We ran optB88-vdW on LaAuAl in P-6m2 and found that its formation energy is -0.74 eV per atom. We ran DFT (PBEsol) on Cu₂GaInSe₂Te₂ in No. 5 and found that its calculated E_gap is 0.00 eV. When Pt₄Si₃Sr₂ in No. 119 ((100) plane strained biaxially by -3%) is calculated with MACE-MPA-0 (machine-learned potential), the strain energy per atom is 21.58 meV atom⁻¹ and the half-trace of the in-plane stress tensor (compression negative) is -6.124 GPa. We ran DFT (r2SCAN) on C₂TaTi₃Tl₂ in No. 156 (at a pressure of 6 GPa) and found that its ΔV/V0 is -3.711 %. We ran hybrid DFT (HSE06) on BeMgS₆Zn₄ in No. 8 (uniaxial [100] strain of -2%) and found that its calculated E_gap is 3.81 eV. When Pb7Bi2 in P-31m is calculated with DFT (PBEsol), the cell volume per atom is 30.1 A^3/atom. We ran MACE-MPA-0 (machine-learned potential) on Se₂SnSr in No. 26 and found that its polycrystalline shear modulus in the Voigt-Reuss-Hill approximation is 16.77 GPa, its E_VRH is 43.14 GPa, its total energy with respect to the Cm structure is -0.820 meV atom⁻¹, its polycrystalline Poisson's ratio ν (Hill average) is 0.286, its aggregate compressional wave velocity VP is 3.345 km/s and its S-wave velocity of the polycrystalline material is 1.831 km/s. We ran vdW-DF2 on HInO in No. 2 and found that its bulk elastic modulus is 23 GPa. We ran SevenNet-0 (machine-learned potential) on Pt3In in I4/mmm (+2.4% uniaxial strain along [110]) and found that its strain energy per atom is 3.701 meV atom⁻¹ and its uniaxial stress σ (positive in tension) is 2.650 GPa. We ran PBEsol+SOC on cobaltic fluoride (CoF₃) in No. 221 and found that its D(E) averaged from about 0.2 eV below to about 0.2 eV above EF is 1.076 states/eV per atom, its largest single-site spin moment (m_max) is 2.506 μ_B and its largest single-atom μ_orb (magnitude) is 0.164 μ_B. In experiments on CoF3 (rhombohedral VF3 type, R-3c), the ordered moment is 4.4 μB (for Co, neutron diffraction). When Ag₄Sn in No. 12 ((100) plane strained biaxially by +2.4%) is calculated with MACE-MPA-0 (machine-learned potential) (remark: doubtful), the strain energy per atom is 3.346 meV atom⁻¹ and the half-trace of the in-plane stress tensor (compression negative) is 1.055 GPa. When carbon dioxide (CO₂) in No. 60 (at a pressure of 8 GPa) is calculated with r2SCAN+D3(BJ), the cell volume per atom is 10.4 A^3/atom. Measurements on CO2 (Pa-3) at ambient pressure find a volume of 14.82 Å³/atom (150 K, diffraction). We ran PBEsol+D3(BJ) on C4H5N3O2 in P1 (at 4 GPa) (remark: doubtful) and found that its average electron effective mass is 2.27 m₀. We ran DFT (PBEsol) on Au₂GaSn₂ in No. 36 (+2.4% uniaxial deformation along [010], cell otherwise fixed) and found that its D(E) averaged from about 0.2 eV below to about 0.2 eV above EF is 0.258 states/eV per atom, its strain energy per atom is 4.632 meV atom⁻¹ and its uniaxial stress σ (positive in tension) is 2.509 GPa. We ran HSE06+D3(BJ) on CH₇P₇O₄ in No. 7 and found that its calculated E_gap is 2.00 eV. When 36H-carborundum in No. 156 ((0001) plane strained biaxially by -1.5%) is calculated with GFN1-xTB (tight binding), the average electron effective mass is 0.75 m₀. In the lab, unstrained SiC (phase not stated) shows an electron mass of 0.6 m_e (mean value). We ran PET-MAD-S 1.6 (machine-learned potential) on Cu₈Ge in No. 139 ((001) plane strained biaxially by -1%) and found that its cell volume per atom is 11.8 A^3/atom. When Au₄CaSn₄Sr in No. 99 is calculated with LDA+U+SOC (remark: doubtful: the k-mesh, or the interpolation on it, may be too coarse), the D(E) averaged from about 0.2 eV below to about 0.2 eV above EF is 0.395 states/eV per atom. We ran MACE-MPA-0 (machine-learned potential) on niobium(II) oxide (NbO) in No. 187 and found that its cell volume per atom is 11.2 A^3/atom. In experiments on NbO (Pm-3m), the volume is 12.44 Å³/atom (diffraction). We ran DFT (r2SCAN) on Ag₃Al₄Ni₆Rh₃ in No. 8 and found that its elastic-constant Debye temperature TD is 374.8 K. We ran rVV10 on RhC6N6H3 in P-31m (-2.4% biaxial strain in the (0001) plane) and found that its cell volume per atom is 13.3 A^3/atom. When V6NiP in P3 is calculated with DFT (r2SCAN), the formation energy is -0.41 eV per atom. When Pd₃Rh₂ in No. 166 (at a pressure of 8 GPa) is calculated with DFT (r2SCAN), the D(E) averaged from about 0.2 eV below to about 0.2 eV above EF is 1.609 states/eV per atom. We ran SOGGA11 on BiTa₂Ti in No. 63 and found that its cell volume per atom is 20.4 A^3/atom. We ran r2SCAN+SOC on TaO in I-4m2 and found that its D(E) averaged from about 0.4 eV below to about 0.4 eV above EF is 0.603 states/eV per atom. When Ca₃InNi₈ in No. 160 is calculated with DFT (r2SCAN), the D(E) averaged from about 0.4 eV below to about 0.4 eV above EF is 0.810 states/eV per atom. When FeMnSi₂Y in No. 22 (at a pressure of 6 GPa) is calculated with DFT (LDA), the net spin moment is 0.44 μB/atom. We ran DFT (r2SCAN) on Pd₃V in No. 221 and found that its largest single-site spin moment (m_max) is 1.689 μ_B. We ran DFT (PBEsol) on HfN₄VZr₂ in No. 8 (uniaxial [100] strain of +0.75%) and found that its net spin moment is 0.00 μB/atom. When MoRhTi₂ in No. 225 is calculated with PBEsol+DMFT, the maximum long-time d-shell magnetic moment in the paramagnetic phase is 0.148 μ_B, the highest instantaneous on-site magnetic moment of the d electrons is 1.720 μ_B and the m*/m_band is 1.129. We ran OFR2 on B20 cobalt monosilicide in No. 198 and found that its cell volume per atom is 10.5 A^3/atom. When rubidium dibromoiodate (RbIBr₂) in No. 166 is calculated with DFT (PBEsol), the formation energy is -1.11 eV per atom.